rhombohedral CuInSTe (R3m, No. 160), Pt atom occupying a Cu lattice site, substitution level 1/7 by r²SCAN => average DOS within approximately ±0.4 eV of the Fermi level 0.284 states/eV per atom
rhombohedral CdZnS$_{2}$ (R3m, No. 160), neutral Cd monovacancy, 28-atom supercell, elemental reference states by LDA => formation energy 3.61 eV
α-Hg2MoO4 (C2/c), sheet, 2 layers by r²SCAN => electron affinity 4.74 eV
orthorhombic Y$_{3}$Sc$_{2}$InN$_{6}$ (Pmm2, No. 25) by GGA-PBEsol => calculated width of the largest electronic gap close to E$_{F}$ 0.505 eV, calculated energy gap between occupied and unoccupied states 0.505 eV
Zr2S2SeTe (Pm) by r²SCAN+D3(BJ)-ATM => enthalpy of formation -1.59 eV per atom
monoclinic BaS$_{2}$ (barium disulfide) (C2/c, No. 15) by WC => volume per atom 28.6 Å³/atom [observed: volume 29.04 Å³/atom (diffraction)]
hcp scandium (P6$_{3}$/mmc, No. 194), (0001) slab, 7.6 Å slab by GGA-PBEsol => average DOS within approximately ±0.2 eV of the Fermi level 2.595 states/eV per atom
MnIn2O4 (I41/amd), N substituting for O, 1 in 16 by r²SCAN => M$_{tot}$ per cell 1 Bohr magnetons, largest local magnetic moment (spin contribution) 4.077 Bohr magnetons
orthorhombic Ga$_{5}$NP$_{3}$As (Imm2, No. 44), (100) slab, 3.8 Å slab by optB88-vdW (remark: doubtful: it includes the strain energy of another functional's geometry) => E$_{surf}$ 0.68 J m-2
MoGeSi (Pnma), (100) surface, 6.2 Å film by GGA-PBEsol => calculated E$_{g}$ 0.00 eV
orthorhombic TaNb$_{2}$C$_{3}$ (Immm, No. 71), neutral C monovacancy (site 1 of 2), 30-atom supercell, elemental reference states by GGA-PBE => formation energy 0.27 eV
chalcopyrite zinc tin diphosphide (I$\bar{4}$2d, No. 122), (110) slab, 7.9 Å slab by PBEsol+D3 (remark: doubtful: it includes the strain energy of another functional's geometry) => E$_{surf}$ 1.01 J m-2
tetragonal CaMgF$_{4}$ (P4/mmm, No. 123), Sc atom occupying a Ca lattice site, substitution level 1/4 by GGA-PBEsol (remark: doubtful: the moment doesn't fit the electron count, so bands are partly filled on this k-mesh) => M$_{tot}$ per cell 0.719 Bohr magnetons, largest local magnetic moment (spin contribution) 0.528 Bohr magnetons
orthorhombic InAlPSb (Pmm2, No. 25), Ge atom occupying a P lattice site, substitution level 1/8 by GGA-PBEsol => unit-cell parameter a 4.135 Å, b 4.290 Å, lattice constant c 6.121 Å, mean distance between the dopant and its 4 nearest neighbours 2.534 Å, ΔV/V (per-atom volumes) 0.663 %
orthorhombic ZrNiSi$_{2}$ (Pmn2$_{1}$, No. 31), (100) slab, 3.8 Å slab by PET-OMat-S (machine-learned potential) => E$_{surf}$ 1.44 J m-2
Ta2Nb2AsP3 (C2) by r²SCAN => average DOS within approximately ±0.4 eV of the Fermi level 0.185 states/eV per atom
zinc-blende SnC (F-43m), (110) surface, 10.8 Å film, hydrogen-capped by GGA-PBEsol => calculated minimum direct band gap 1.800 eV
trigonal HgSnNP (P3m1, No. 156) by GGA-PBE => B$_{0}$ 64 GPa
3C-SiC (F-43m), (110) surface, 7.7 Å film, hydrogen-capped by LDA => electron affinity 3.30 eV
monoclinic SiGe (Pm, No. 6), Al atom occupying a Si lattice site (site 4 of 4), substitution level 1/16 by MACE-MPA-0 (machine-learned potential) => energy of substitution 0.28 eV
thallium monofluoride-I, freestanding sheet, number of layers: 1 by HSE06@PBE => calculated minimum direct band gap 4.618 eV
monoclinic Mo$_{2}$Te$_{3}$S (Cm, No. 8), freestanding sheet, number of layers: 1 by rVV10 (remark: doubtful) => IP 4.83 eV
Mg$_{2}$Y Laves phase, (10$\bar{1}$0) slab, 5.2 Å slab by GGA-PBEsol => average DOS within approximately ±0.2 eV of the Fermi level 1.335 states/eV per atom
monoclinic Bi$_{3}$SbS$_{2}$Te$_{4}$ (Cm, No. 8), freestanding sheet, number of layers: 1 by PBE0@PBE => calculated minimum direct band gap 2.288 eV
cubic MgIr$_{2}$Si (Fm$\bar{3}$m, No. 225), (110) slab, 8.4 Å slab by optB88-vdW => work function Φ 4.78 eV
trigonal Ge$_{5}$Si$_{7}$ (P3m1, No. 156), Al atom occupying a Ge lattice site (site 5 of 5), doped with 5% aluminum by PBE0 => calculated width of the largest electronic gap close to E$_{F}$ 0.557 eV, calculated energy gap between occupied and unoccupied states 0.000 eV
monoclinic Zn$_{6}$TeS$_{2}$Se$_{3}$ (C2, No. 5) by Stillinger-Weber (force field) => G$_{Hill}$ 33.20 GPa, aggregate Young's modulus Y (VRH) 87.07 GPa, max. Γ phonon freq. (computed cell) 430.0 1/cm, enthalpy of mixing ΔH$_{mix}$ from the P$\bar{4}$m2 end members Zn$_{2}$SSe and Zn$_{2}$TeSe 8.600 meV/atom, ν$_{VRH}$ 0.311, longitudinal wave speed c$_{L}$ in a polycrystal 4.935 km s⁻¹
monoclinic Hf$_{2}$ZrTiN$_{4}$ (P2/m, No. 10) by PET-OMat-S (machine-learned potential) => G$_{Hill}$ 138.2 GPa, aggregate Young's modulus Y (VRH) 348.9 GPa, ν$_{VRH}$ 0.262
MoRu2Al (Fm-3m), (110) surface, 8.6 Å film by GGA-PBEsol => mean nearest-neighbour distance 2.533 Å, slab thickness between the outermost nuclei 6.814 Å, minimum interatomic distance 2.472 Å
MoW$_{3}$Se$_{8}$, freestanding sheet by PET-MAD-S 1.6+D3(BJ) (machine-learned potential) (remark: doubtful: the cell and its end members may not have kept one structure) => enthalpy of mixing from the two-dimensional end members MoSe$_{2}$ and WSe$_{2}$ of the same structure type 0.723 meV/atom
orthorhombic Ta$_{2}$Mo (Fmmm, No. 69) by GGA-PBE (remark: without LO-TO splitting) => top zone-centre optical mode 194 1/cm
Zn3SSe2 (Cmc21), (100) surface, 17.6 Å film by PBE+D3(BJ) (remark: doubtful: it includes the strain energy of another functional's geometry) => E$_{surf}$ 0.60 J m-2